Simulation summary

According to HSE03, anatase TiO2 [I41/amd] (at 12 GPa) has a calculated direct gap E_g,dir of 3.785 eV. In the lab, TiO2 (anatase, I41/amd) at ambient pressure shows a smallest direct gap of 3.5 eV.

According to EAM (force field), CoPd [P-6m2] (+0.75% uniaxial strain along [0001]) has an E_strained − E_unstrained of 0.409 meV atom⁻¹ and a uniaxial stress (+ tensile, − compressive) of 1.327 GPa.

According to PBEsol, ordered Hf0.5Zr0.5N [P4/mmm] (+2% uniaxial strain along [100], other dimensions held) has a lowest optical-branch frequency at the BZ center (negative for an imaginary mode) of 172.7 cm^-1.

According to MACE-MPA-0 (machine-learned potential), SnSi5Ge6 [Cm] has a B_0 of 69 GPa.

According to PET-OMat-S (machine-learned potential), HfO2 [P4_2/nmc] has a V/N of 11.2 Å3/atom. Experimentally, HfO2 (P21/c) has a volume of 11.53 Å³/atom (diffraction).

At the PBE level, Sr2CuO3 [Immm] shows a longest Cu bond length in the first coordination shell of 1.989 Å.

According to PBEsol, ZrHf2O6 [C222] has a G_VRH of 11.28 GPa, a VRH Young's modulus of 32.16 GPa, a ν_H of 0.426, a v_L (polycrystal) of 4.629 km s⁻¹ and a polycrystalline transverse sound velocity of 1.662 km s⁻¹.

According to r²SCAN, a two-dimensional crystal of NbW3Se8 has a calculated band gap of 0.00 eV.

At the PET-OMat-S (machine-learned potential) level, La3Ag [P63/mmc] shows a V/N of 31.4 Å3/atom.

At the SevenNet-0 (machine-learned potential) level, ordered VTa0.5Nb0.5O4 [Immm] (-0.8% uniaxial strain along [001]) shows an E_strained − E_unstrained of 0.149 meV atom⁻¹ and a uniaxial stress (+ tensile, − compressive) of -0.429 GPa.

According to TPSS, collapsed tetragonal CaFe2As2 (-2.4% biaxial strain in the (110) plane, other dimensions held) has a DOS near E_F (about ±0.2 eV) of 0.500 states/eV per atom, an E_strained − E_unstrained of 14.31 meV atom⁻¹ and an average of the two in-plane principal stresses (tension taken as positive) of -6.232 GPa.

At the PBE+D3(BJ)+U level, RbMg2AsS [I-4m2] (remark: doubtful) shows a static ε_r of 9.3.

At the PBE level, SrCaTiO4 [I4mm] (remark: doubtful) shows an electron effective mass of 0.62 m_e.

At the vdW-DF-C09 level, ordered Mg0.8Cd0.2S [I-4m2] shows a V/N of 23.4 Å3/atom.

According to vdW-DF-C09, YHf2Zr [P-6m2] has a heat of formation of 0.08 eV atom⁻¹.

At the r²SCAN level, ordered Sn0.5GeSi1.5N4 [C2] (-0.8% biaxial strain in the (001) plane) shows an E_strained − E_unstrained of 2.164 meV atom⁻¹ and an average of the two in-plane principal stresses (tension taken as positive) of -3.846 GPa.

At the PBE level, Co2Cu [I4/mcm] (at 12 GPa) shows a cell parameter a of 5.479 Å, a lattice parameter c of 4.465 Å, a theoretical density of 8.989 g/cc, a mean nearest-neighbour distance of 2.213 Å, a shortest Co nearest-neighbour distance of 2.203 Å and a longest Co bond length in the first coordination shell of 2.387 Å.

According to PBEsol, Cu2Al3 [P-3m1] has a DOS near E_F (about ±0.2 eV) of 0.252 states/eV per atom.

According to PBE, Sm3NiSi2 [Pnma] has a heat of formation of -0.69 eV atom⁻¹.

At the PBEsol level, RuCo2Cu [C2/m] (remark: not the ground state) shows a heat of formation of 0.24 eV atom⁻¹.

At the PBEsol level, ordered Hf0.25Zr0.25Ti0.5O2 [P-4m2] (-1.6% biaxial strain in the (110) plane) shows a relative change in the (110) interplanar spacing of 1.906 %.

According to RPBE, CdZnSSe [Pmm2] (+3.6% uniaxial strain along [010]) has a calculated direct gap E_g,dir of 1.107 eV. In the lab, Cd0.5Zn0.5S0.5Se0.5 (wurtzite, P63mc) shows a band gap of 2.45 eV (film, 300 K, optical transmission).

At the PBEsol level, a two-dimensional crystal of ordered AlSe0.5S0.5 shows a cell parameter a of 3.630 Å, a b lattice parameter of 6.276 Å, a mean nearest-neighbour distance of 2.347 Å, a thickness between the outermost atoms of 5.022 Å, a shortest Se nearest-neighbour distance of 2.434 Å and a longest Se bond length in the first coordination shell of 2.443 Å.

At the LDA level, ordered Nb0.5Ta0.5CrN [P4mm] (remark: doubtful: the average over energy may be far from the value at the Fermi level itself, and can even change the other way) shows a DOS near E_F (about ±0.2 eV) of 0.369 states/eV per atom.